DFT results

With HSE06 hybrid DFT, we obtain for rhombohedral sodium indium selenide (NaInSe2) (R-3m, No. 166) a calculated smallest direct gap of 2.14 eV, a crystal density of 5.09 g/cc and a formation energy with respect to competing phases of 24 meV atom⁻¹.
With HSE06 hybrid DFT, we obtain for spinel CdGa2O4 (Fd-3m) a calculated smallest direct gap of 3.50 eV. In experiments on it, the band gap is 3.5 eV (powder, diffuse reflectance).
Calculations on hexagonal CaMgPd intermetallic (P-62m, No. 189) with GGA-PBE yield a calculated band gap of 0.00 eV.
With r2SCAN meta-GGA, we obtain for hexagonal BaSn2 intermetallic (P6_3mc, No. 186) a net magnetic moment μ of 0.00 Bohr magnetons per atom.
Calculations on orthorhombic barium lanthanum copper oxide (Ba2LaCu3O7) (Pmmm, No. 47) with r2SCAN meta-GGA yield a mean atomic volume of 13.8 A^3/atom.
With GGA-PBE, we obtain for AlCrO2 (P2/c) a formation energy from the elements of -2.07 eV per atom.
With r2SCAN meta-GGA, we obtain for orthorhombic NbBF8 (Imm2, No. 44) a formation energy from the elements of -3.17 eV per atom.
Calculations on monoclinic potassium cobalt fluoride (K3CoF6) (P2_1/c, No. 14) with r2SCAN meta-GGA yield a formation energy from the elements of -2.76 eV per atom.
With r2SCAN+rVV10, we obtain for tetragonal cadmium indium aluminum selenide (CdInAlSe4) (I-4, No. 82) a formation energy from the elements of -0.83 eV per atom.
With r2SCAN meta-GGA, we obtain for TaNF (P21/c) a DOS at the Fermi level of 0.341 per eV per atom.
Calculations on orthorhombic yttrium nickel silicide (Y4Ni4Si7) (Cmcm, No. 63) with the learned potential PET-OMATPES (at r2SCAN's structures) yield an energy of formation ΔEf from a machine-learned interatomic potential of -0.849 eV per atom, an E − E(mixture or other trial) by ML potential of 35 meV atom⁻¹ and a machine-learned force field (MLFF) pressure in the DFT-optimised unit cell of -0.1 GPa.
Calculations on TaNb2Os4Ir (Pm) with r2SCAN meta-GGA yield a crystal density of 17.58 g/cc, a cohesive energy Ec of 7.84 eV per atom and a DOS at the Fermi level of 0.28 per eV per atom.
With HSEsol, we obtain for rhombohedral Zn2P2Se6 (R-3, No. 148) a calculated smallest direct gap of 2.51 eV, a crystal density of 4.79 g/cc and a formation energy with respect to competing phases of -17 meV atom⁻¹.
Calculations on orthorhombic ordered ScSeI0.5Br0.5 (Pmm2, No. 25) with DD-r2SCANH with spin-orbit coupling yield a difference between the lowest direct and fundamental band gaps (E_dir − Eg) in DD-r2SCANH of 0.08 eV.
Calculations on monoclinic magnesium vanadium oxide (Mg3V2O5) (P2_1/m, No. 11) with r2SCAN meta-GGA yield a calculated band gap of 1.78 eV.
With r2SCAN+rVV10 with independent particles and HSE06's gap, we obtain for RbLiLu2S4 (R-3m) (gap: HSE06, wavelength: 589, thickness: 500) an independent-particle electronic dielectric constant of 5.07.
With r2SCAN+U+rVV10, we obtain for Na3Mn5Si8O24 (C2/m) a net magnetic moment μ of 0.55 Bohr magnetons per atom.
With r2SCANh, we obtain for orthorhombic cesium gold oxide (CsAuO2) (Cmcm, No. 63) a mean atomic volume of 24.5 A^3/atom.
Calculations on Eu6N3I2Cl (P-3m1) with r2SCAN meta-GGA yield a crystal density of 7.31 g/cc, a formation energy with respect to competing phases of 8 meV atom⁻¹, a cohesive energy Ec of 4.12 eV per atom and a DOS at the Fermi level of 0.54 per eV per atom.
With r2SCAN, from the Fermi surface, we obtain for orthorhombic zirconium osmium phosphide (ZrOsP) (Pnma, No. 62) a mean free-carrier plasma frequency ωpl of 2.98 eV.
Calculations on marcasite-type FeP2 (Pnnm, No. 58) with GGA-PBE yield a calculated smallest direct gap of 0.66 eV.
With GGA-PBE, we obtain for Li2USe2 (I4/mmm) a calculated band gap of 0.00 eV.
With r2SCAN meta-GGA, we obtain for Cr3MoS6 (R-3) a calculated band gap of 0.54 eV.
With r2SCAN+rVV10, we obtain for scheelite-type OsKO4 a formation energy from the elements of -1.41 eV per atom.